First-principles data

dibismuth tritelluride (R-3m, #166), 2D sheet, number of layers: 1 / HSE06@PBE / calculated direct band gap: 1.873 eV; vs measured: bulk Bi2Te3 (R-3m): smallest direct gap 0.18 eV
MoS6W2, neutral W on the S site (next to 3 W) in a sheet, supercell of 27 atoms / LDA (remark: doubtful) / conduction band minimum below the vacuum level: 4.8 eV
rock-salt ZnO (Fm-3m), (110) surface, 10.7 Å film / PBE / work function: 5.1 eV; vs measured: ZnO (wurtzite, P63mc): work function 4.5 eV (nominal, varies with doping and surface)
magnesium germanium nitride (P3m1, #156), +2% biaxial strain in the (0001) plane, indexed on the ordered cell / B3LYP / calculated widest band gap in the vicinity of the Fermi level: 1.577 eV / calculated occupied-unoccupied gap: 1.577 eV; vs measured: MgGeN2 (Pna21): band gap 4.28 eV (film, optical transmittance)